DFT results

[PBEsol+D3] wurtz-stannite Ag₂CdSiS₄: calculated width of the largest electronic gap close to EF = 1.146 eV, calculated energy of the lowest unoccupied state relative to the highest occupied state = 1.146 eV [expt.: band gap 2.56 eV (powder, diffuse reflectance)]
[HSE06 hybrid DFT] Ga3Al5P2As6 [R3m]: calculated width of the largest electronic gap close to EF = 1.801 eV, calculated energy of the lowest unoccupied state relative to the highest occupied state = 1.801 eV
[r²SCAN+D3(BJ)-ATM] Al₆P₂As₃Sb [Pmm2], neutral P vacancy (site 2 of 2), supercell of 24 atoms: calculated width of the largest electronic gap close to EF = 0.239 eV, calculated energy of the lowest unoccupied state relative to the highest occupied state = 0.000 eV
[HSE06 hybrid DFT] Al₃P₂As [Cmc2₁], Pb-for-Al substitution (site 2 of 3), 1-in-36 replacement: calculated width of the largest electronic gap close to EF = 1.610 eV, calculated energy of the lowest unoccupied state relative to the highest occupied state = 0.000 eV
[r²SCAN+D3(BJ)] MgCd5S4Te2 [Cm], Au substituting for Cd (site 3 of 5), 1 in 15: calculated width of the largest electronic gap close to EF = 0.964 eV, calculated energy of the lowest unoccupied state relative to the highest occupied state = 0.000 eV
[DSH] tetragonal Zn₂TiO₄, Ta-for-Ti substitution, 1-in-4 replacement: calculated width of the largest electronic gap close to EF = 2.963 eV, calculated energy of the lowest unoccupied state relative to the highest occupied state = 2.109 eV, total spin magnetic moment of the cell = 1 μB, largest local spin magnetic moment μ_spin = 0.686 μB [expt.: undoped Zn2TiO4 (cubic inverse spinel, Fd-3m): optical gap 3.56 eV (direct Tauc plot, phase assigned within multiphase powder, diffuse reflectance Tauc plot)]
[DD-r²SCANH] Mg₂Cd₄S₅Se [Cm]: calculated width of the largest electronic gap close to EF = 3.430 eV, calculated energy of the lowest unoccupied state relative to the highest occupied state = 3.430 eV
[rVV10] Sn₂SSe₃ [P3m1], neutral S vacancy (site 1 of 2), supercell of 36 atoms: calculated width of the largest electronic gap close to EF = 0.410 eV, calculated energy of the lowest unoccupied state relative to the highest occupied state = 0.410 eV
[DD-r²SCANH] Mg₂SiO₄ [P3̄m1]: calculated width of the largest electronic gap close to EF = 8.969 eV, calculated energy of the lowest unoccupied state relative to the highest occupied state = 8.969 eV [expt.: Mg2SiO4 (Pnma): optical gap 8.4 eV (optical absorption and reflectivity)]
[HSE06 hybrid DFT] LuSi₂NbO₈ [I4̄], Sb-for-Si substitution (site 2 of 2), 1-in-8 replacement: calculated width of the largest electronic gap close to EF = 3.432 eV, calculated energy of the lowest unoccupied state relative to the highest occupied state = 0.000 eV, total spin magnetic moment of the cell = 1 μB, largest local spin magnetic moment μ_spin = 0.199 μB
[HSEsol] MgCd2Te3 [P3m1], Se substituting for Te (site 3 of 6), 1 in 18: calculated width of the largest electronic gap close to EF = 1.716 eV, calculated energy of the lowest unoccupied state relative to the highest occupied state = 1.716 eV
[HSE06 hybrid DFT] LiTlZnSe₂ [C2/m], neutral Zn-on-Tl antisite, supercell of 30 atoms: calculated width of the largest electronic gap close to EF = 1.368 eV, calculated energy of the lowest unoccupied state relative to the highest occupied state = 0.000 eV
[HSE06 hybrid DFT] InGa₆Sb₇ [Cm]: calculated width of the largest electronic gap close to EF = 0.444 eV, calculated energy of the lowest unoccupied state relative to the highest occupied state = 0.444 eV
[HSE12] Al5AsSb4 [I-4], neutral Al vacancy (next to 4 Sb), 40-atom cell (remark: doubtful): calculated width of the largest electronic gap close to EF = 1.025 eV, total spin magnetic moment of the cell = 3 μB, largest local spin magnetic moment μ_spin = 0.349 μB
[HSE06 hybrid DFT] LiAgAl₂Se₄ [I4̄], neutral Al vacancy (site 2 of 2), supercell of 32 atoms (remark: doubtful: the run may have ended in a false, metastable or unconverged electronic or spin state): calculated width of the largest electronic gap close to EF = 2.608 eV, calculated energy of the lowest unoccupied state relative to the highest occupied state = 0.000 eV, total spin magnetic moment of the cell = 1 μB, largest local spin magnetic moment μ_spin = 0.114 μB
[HSE06 hybrid DFT] Mg2SeI2, neutral Se vacancy in a sheet, 35-atom cell: calculated width of the largest electronic gap close to EF = 1.832 eV, calculated energy of the lowest unoccupied state relative to the highest occupied state = 1.832 eV
[HSE06 hybrid DFT] Sn2TeSe6, neutral Te-on-Sn antisite in a sheet, 27-atom cell (remark: doubtful): calculated width of the largest electronic gap close to EF = 1.107 eV, calculated energy of the lowest unoccupied state relative to the highest occupied state = 1.107 eV
[DFT-LDA] Cd₅HgTe₆ [P1]: calculated width of the largest electronic gap close to EF = 0.220 eV, calculated energy of the lowest unoccupied state relative to the highest occupied state = 0.220 eV
[PBEsol+D3] SrMg₂N₂ [P4mm], neutral N interstitial, supercell of 30 atoms (remark: doubtful): calculated width of the largest electronic gap close to EF = 0.420 eV
[r2SCAN meta-GGA] Y₃CuGeSe₇ [P6₃], Sn-for-Ge substitution, 1-in-4 replacement: calculated width of the largest electronic gap close to EF = 1.433 eV, calculated energy of the lowest unoccupied state relative to the highest occupied state = 1.433 eV
[DD-r²SCANH] K2SnSe3 [P-1], neutral Sn vacancy, 36-atom cell: calculated width of the largest electronic gap close to EF = 3.097 eV, calculated energy of the lowest unoccupied state relative to the highest occupied state = 3.097 eV
[HSE06 hybrid DFT] Zn2SiO4-V [Imma], Co substituting for Si, 1 in 4 (remark: doubtful): calculated width of the largest electronic gap close to EF = 1.648 eV [expt.: undoped Zn2SiO4 (willemite, R-3): band gap 5.4 eV]
[HSE06 hybrid DFT] Cd₃S₂Te [Fdd2], Cl-for-S substitution (site 3 of 3), 1-in-8 replacement: calculated width of the largest electronic gap close to EF = 1.354 eV, calculated energy of the lowest unoccupied state relative to the highest occupied state = 0.000 eV
[HSE06 hybrid DFT] GaAl₆P₇ [R3], neutral Cu at an interstitial site, supercell of 28 atoms: calculated width of the largest electronic gap close to EF = 2.109 eV, calculated energy of the lowest unoccupied state relative to the highest occupied state = 0.000 eV